| compound | space group | system | theory | remark | result | lab value |
|---|---|---|---|---|---|---|
| TlTbTe2 (thallium terbium telluride) | R-3m, No. 166 | at 300 K | r2SCAN+rVV10 | - | lattice thermal conductivity κL 1.3 W/m·K; κL (isotopically pure) 1.3 W/m·K; κ_lat (grain size 100 nm) 0.99 W/m·K; lattice thermal diffusivity 1.1 mm²/s; volumetric heat capacity at constant volume 1.19 MJ/(m³ K); heat-capacity-weighted relative anharmonic linewidth (% of phonon frequency) 3.2 | - |
| 12R-Ba4CeMn3O12 | - | at 300 K | r2SCAN+U | - | κL along a 2.9 W/m·K; b-direction phonon thermal conductivity kph 2.9 W/m·K; lattice thermal conductivity along [001] 2.8 W/m·K | - |
| hafnium disulfide | P2_1/m, No. 11 | at 300 K | r²SCAN | - | lattice thermal conductivity κL 9.1 W/m·K; κL (isotopically pure) 9.2 W/m·K; κ_lat (grain size 100 nm) 5.2 W/m·K; lattice thermal diffusivity 4.9 mm²/s; volumetric heat capacity at constant volume 1.86 MJ/(m³ K); heat-capacity-weighted relative anharmonic linewidth (% of phonon frequency) 1.2 | - |
| Al4(P2S6)3 | C2, No. 5 | at 600 K | r2SCAN+rVV10 | - | κL along a 3.9 W/m·K; b-direction phonon thermal conductivity kph 3.9 W/m·K; lattice thermal conductivity along [001] 1.2 W/m·K | - |
| tin disulfide | R-3m, No. 166 | at 300 K | r2SCAN+rVV10 | - | κL along a 15 W/m·K; b-direction phonon thermal conductivity kph 15 W/m·K; lattice thermal conductivity along [001] 1.8 W/m·K | SnS2 (P-3m1): thermal conductivity = 3.45 W/(m K) (nanostructure, 16 nm, in the basal plane, 295 K, microfabricated thermoelectric measurement platform) |
| Sr3Al2As4 | C2/c | at 600 K | r2SCAN+rVV10 | - | lattice thermal conductivity κL 1.1 W/m·K; κL (isotopically pure) 1.1 W/m·K; κ_lat (grain size 100 nm) 0.89 W/m·K; lattice thermal diffusivity 0.70 mm²/s; volumetric heat capacity at constant volume 1.53 MJ/(m³ K); heat-capacity-weighted relative anharmonic linewidth (% of phonon frequency) 3.1 | - |
| AgAsTeO6 | P-31c, No. 163 | at 600 K | r²SCAN | - | lattice thermal conductivity κL 2.2 W/m·K; κL (isotopically pure) 2.2 W/m·K; κ_lat (grain size 100 nm) 2.1 W/m·K; lattice thermal diffusivity 0.76 mm²/s; volumetric heat capacity at constant volume 2.94 MJ/(m³ K); heat-capacity-weighted relative anharmonic linewidth (% of phonon frequency) 3.5 | - |
| Ba3AlS4Cl | Pnma | at 300 K | r2SCAN+rVV10 | - | κL along a 0.81 W/m·K; b-direction phonon thermal conductivity kph 0.92 W/m·K; lattice thermal conductivity along [001] 0.83 W/m·K | - |
| MnPtF6 | R-3 | at 600 K | r2SCAN+U | - | κL along a 2.7 W/m·K; b-direction phonon thermal conductivity kph 2.7 W/m·K; lattice thermal conductivity along [001] 3.9 W/m·K | - |
| Mg6ZrS8 | Fm-3m | at 300 K | r²SCAN | - | lattice thermal conductivity κL 3.6 W/m·K; κL (isotopically pure) 3.6 W/m·K; κ_lat (grain size 100 nm) 2.7 W/m·K; lattice thermal diffusivity 1.8 mm²/s; volumetric heat capacity at constant volume 1.97 MJ/(m³ K); heat-capacity-weighted relative anharmonic linewidth (% of phonon frequency) 2.3 | - |
| pentaniobium trisilicide | I4/mcm, No. 140 | at 600 K | r²SCAN | metallic, and in good metals electrons carry most of the heat; by r2SCAN, their part is 29 W/(m K) at 300 K; the lattice part leaves out scattering by electrons, so may be too high | lattice thermal conductivity κL 13 W/m·K; κL (isotopically pure) 13 W/m·K; κ_lat (grain size 100 nm) 7.5 W/m·K; lattice thermal diffusivity 5.4 mm²/s; volumetric heat capacity at constant volume 2.48 MJ/(m³ K); heat-capacity-weighted relative anharmonic linewidth (% of phonon frequency) 0.91 | - |
| gallium(III) selenide | I4_1md, No. 109 | at 600 K | r2SCAN+rVV10 | - | lattice thermal conductivity κL 1.2 W/m·K; κL (isotopically pure) 1.2 W/m·K; κ_lat (grain size 100 nm) 0.87 W/m·K; lattice thermal diffusivity 0.83 mm²/s; volumetric heat capacity at constant volume 1.49 MJ/(m³ K); heat-capacity-weighted relative anharmonic linewidth (% of phonon frequency) 4.3 | - |